DFT results

DFT-PBE gives Ni7Zn6Ge2 (No. 227) a mean atomic volume of 12.7 Å³ per atom. rigid-ion Morse (force field) gives ordered Zr0.25Ti0.75O2 (No. 21) (biaxially strained by -1.2% in the (100) plane) a mean atomic volume of 12.0 Å³ per atom. EAM (force field) predicts that TaW2Mo (No. 12) (C2/m-ordered, unlike-pair fraction 67%) has a mean atomic volume of 16.3 Å³ per atom. DFT-r2SCAN predicts that Ag2InGaO4 (No. 12) has a mean atomic volume of 13.3 Å³ per atom. PET-OMat-S (machine-learned potential) predicts that VTiTaC3 (I4mm) (-1.6% biaxial strain in the (001) plane) has a mean atomic volume of 10.0 Å³ per atom. PBE+D3(BJ) gives HfVS4 (No. 187) a mean atomic volume of 18.9 Å³ per atom. SevenNet-l3i5 (machine-learned potential) predicts that Ga2AlBN4 (No. 6) has a mean atomic volume of 9.9 Å³ per atom. DFT-PBEsol gives SnGeSi (Pmm2) (+1.5% uniaxial strain along [001]) a mean atomic volume of 25.5 Å³ per atom. When unstrained CuPt7 (Fm-3m) is measured, the volume is 14.77 Å³/atom (diffraction). EAM (force field) gives CuPt7 (Fm-3m) (-0.5% uniaxial strain along [110]) a mean atomic volume of 14.5 Å³ per atom. PET-OMat-S (machine-learned potential) gives Ni2SbBr (No. 115) a mean atomic volume of 20.8 Å³ per atom. DFT-PBEsol gives CdAlGaS4 (No. 82) (biaxially strained by -3% in the (110) plane) a mean atomic volume of 21.4 Å³ per atom. SevenNet-0 (machine-learned potential) predicts that Ca4CI4 (No. 139) has a mean atomic volume of 29.5 Å³ per atom. Experiment gives TaS2 (Fmm2) a volume of 35.06 Å³/atom (diffraction). DFT (LDA) predicts that 3R-tantalum disulfide (No. 160) has a mean atomic volume of 18.2 Å³ per atom. DFT-PBE predicts that Ba3CdP2O (No. 123) has a mean atomic volume of 32.8 Å³ per atom. SevenNet-l3i5 (machine-learned potential) gives ordered Mg0.5Zn0.5Te (No. 156) a mean atomic volume of 32.1 Å³ per atom. Experimentally, unstrained KMnF3 (Pm-3m) has a volume of 14.68 Å³/atom (240 K, diffraction). PET-OMat-S (machine-learned potential) predicts that cubic potassium manganese fluoride (biaxially strained by -2% in the (001) plane) has a mean atomic volume of 15.1 Å³ per atom.